DFT results

r2SCAN meta-GGA predicts that Co₂GaGe [Fm3̄m] has a volume of 11.8 Å³/atom. GAM gives 3C-SiC [F-43m] (+3% biaxial strain in the (111) plane) a volume of 10.8 Å³/atom. In the lab, unstrained SiC (F-43m) shows a volume of 10.35 Å³/atom (diffraction). r²SCAN+rVV10 predicts that Ga₅Sc₃N₈ [P3m1] has a volume of 12.4 Å³/atom. r2SCAN meta-GGA predicts that LaAlH6 [Fm-3m] has a volume of 15.9 Å³/atom.